DFT results

We ran r2SCAN on SnSi$_2$CGe$_2$ in #156 and found that its calculated bandgap energy is 0.00 eV.
We ran SCC-DFTB (tight binding) on the (0001) face of Ag in #166 (14.0 Å film) and found that its calculated bandgap energy is 0.00 eV. In experiments on bulk Ag (phase not stated), the band gap is 0 eV (a metal, no gap).
We ran PBEsol on the lanthanum yttrium niobium oxide LaY$_2$NbO$_7$ in #63 and found that its calculated bandgap energy is 2.99 eV.
When the (10$\bar{1}$0) face of indium telluride InTe in #194 (15.0 Å film) is calculated with PBE, the calculated bandgap energy is 0.00 eV. As measured, bulk InTe (tetragonal TlSe-type, I4/mcm) has a band gap of 0.4 eV (77 K, scanning tunnelling spectroscopy).
We ran LDA on a sheet of W$_2$MoS$_3$Se$_3$ in #8 (2 layers) and found that its calculated bandgap energy is 1.15 eV.
When Bi3SbSe2Te4 in Cm is calculated with PBE, the calculated bandgap energy is 0.19 eV.
When the (11-20) surface of Mg4SeTe3 in P3m1 (11.3 Å film) is calculated with LDA, the calculated bandgap energy is 2.27 eV.
When the (110) face of CsCl-type LiHg in #221 (11.5 Å film) is calculated with r²SCAN+SOC, the calculated bandgap energy is 0.00 eV.
We ran AM05 on R8 Si and found that its calculated bandgap energy is 0.00 eV. In the lab, Si (cubic, Fd-3m) shows a band gap of 1.11 eV.
When SnGeO$_4$ in #88 is calculated with PBE, the calculated bandgap energy is 1.29 eV.
We ran HSE06@PBE on the (100) face of Ga$_4$AlPAs$_4$ in #44 (8.0 Å film) (remark: doubtful: the k-points may have missed a band edge, or a crossing of bands) and found that its calculated bandgap energy is 1.73 eV.
We ran r²SCAN+rVV10 on the lead tin oxide PbSnO$_2$ in #11 and found that its calculated bandgap energy is 0.75 eV.
We ran PBEsol on the (110) surface of zinc-blende CdTe in F-43m (6.9 Å film) and found that its calculated bandgap energy is 1.51 eV. Experiment gives bulk CdTe (zincblende, F-43m) a band gap of 1.43 eV (298 K).
We ran PBE on the (001) face of strontium nitride SrN$_2$ in #139 (12.6 Å film) and found that its calculated bandgap energy is 0.00 eV.
When the (001) surface of rock-salt PbTe in Fm-3m (6.4 Å film) is calculated with WC, the calculated bandgap energy is 1.14 eV. Experiment gives bulk PbTe (Fm-3m) a band gap of 0.32 eV (298 K).
When the zinc cadmium oxide ZnCdO$_2$ in #115 is calculated with r2SCAN, the calculated bandgap energy is 0.35 eV.
We ran HSE03 on a sheet of Sb$_2$SeTe$_2$ in #160 (1 layer) and found that its calculated bandgap energy is 1.05 eV. In experiments on bulk Sb2SeTe2 (alloy, R-3m), the band gap is 0.24 eV (300 K, infrared transmission).
When a sheet of Sb2OTe2 in C2/m (2 layers) is calculated with HSE06, the calculated bandgap energy is 0.80 eV.
When a (111) film of In (about 10 Å thick, with Pb for the outermost In) is calculated with PBEsol+D3, the calculated bandgap energy is 0.00 eV.
We ran LDA on a sheet of beta-GaS (1 layer) and found that its calculated bandgap energy is 2.37 eV. When GaS (2H hexagonal, P63/mmc) is measured, the band gap is 2.7 eV (few layers, 5 layers, spectroscopic imaging ellipsometry).
We ran LDA on a sheet of AgNO2 in Imm2 (3 layers) and found that its calculated bandgap energy is 0.42 eV.
When CuPt-ordered Ga$_2$PAs in #160 is calculated with PBEsol0, the calculated bandgap energy is 2.10 eV. Experimentally, Ga2PAs (alloy, F-43m) has a band gap of 2.0 eV (300 K).
When matlockite-type BiOI is calculated with HSEsol, the calculated bandgap energy is 2.21 eV. Experimentally, it has a band gap of 1.8 eV.
When SnGeSeTe in #99 is calculated with PBEsol (remark: doubtful: the gap is so narrow that the bands may be crossed or inverted), the calculated bandgap energy is 0.06 eV.
We ran LDA (VWN) on a sheet of MoSTe and found that its calculated bandgap energy is 0.99 eV.
When the (0001) face of tin germanide SnGe in #166 (21.5 Å film, hydrogen-capped) is calculated with r2SCAN, the calculated bandgap energy is 0.00 eV.
We ran PBE on the (010) face of GeSiN$_2$O in #9 (8.6 Å film) and found that its calculated bandgap energy is 2.26 eV.
We ran HSE06@PBE on the (010) face of indium gallium aluminum phosphide InGaAlP$_3$ in #44 (4.0 Å film) and found that its calculated bandgap energy is 2.52 eV.
We ran PBEsol on the tungsten chromium rhenium oxide W$_2$CrReO$_{12}$ in #139 and found that its calculated bandgap energy is 0.00 eV.
We ran HSE06 on t-ZrO$_2$ and found that its calculated bandgap energy is 5.71 eV. In experiments on ZrO2 (P42/nmc), the band gap is 5.8 eV (tetragonal).
When CoCO3 in R-3c is calculated with PBE (remark: not the ground state), the calculated bandgap energy is 0.36 eV.
When Ba$_6$N$_2$BiAs in #225 is calculated with HSE06, the calculated bandgap energy is 0.65 eV.